DFT results

Calculations on CdZn36Mn2PtTe40 (space group P1) with DFT-r2SCAN yield a V/N of 29 Å3/atom.
With DFT-r2SCAN, we obtain for Ga4V7O16 (space group R-3m) a V/N of 12 Å3/atom.
Calculations on KNaB2Te2O10 (space group Pna21) with DFT-HSE06 yield a computed minimum direct band gap of 4.31 eV.
Calculations on Ca3SiO5 (space group I4/m) with DFT-r2SCAN yield a V/N of 12 Å3/atom. When Ca3SiO5 (Cm) is measured, the volume is 13.36 Å³/atom (diffraction).